Simulation summary

fcc Rh was studied in GGA-PBEsol, where its DOS near EF (about ±0.2 eV) equals 1.216 states/eV per atom and its Fermi-surface average of vF equals 6.429 10⁵ m/s.

CoPdSi2 (space group No. 123) was studied in MACE-MPA-0 (machine-learned potential) (remark: doubtful: it relaxed to a cell whose proportions differ from the given one's by over 8%), where its V/N equals 12.3 Å^3/atom.

A sheet of CaCl2 (+3% uniaxial strain in its plane, at right angles to a shortest lattice vector) was studied in GGA-PBEsol, where its CBM depth below vacuum equals 2.38 eV.

V2GeO4F2 (space group No. 62) (-1% biaxial strain in the (100) plane) was studied in r²SCAN, where its cell length a equals 9.469 angstrom, its b-axis lattice constant equals 8.775 angstrom, its c equals 4.875 angstrom, its crystallographic density Dx equals 4.535 g/cm³, its average nearest-neighbor distance equals 1.842 angstrom and its min. V–1NN distance equals 1.947 angstrom. In the lab, V2GeO4F2 (Pnma) shows a = 9.336, b = 8.898, c = 4.912 Å (diffraction, on the paper's own axes).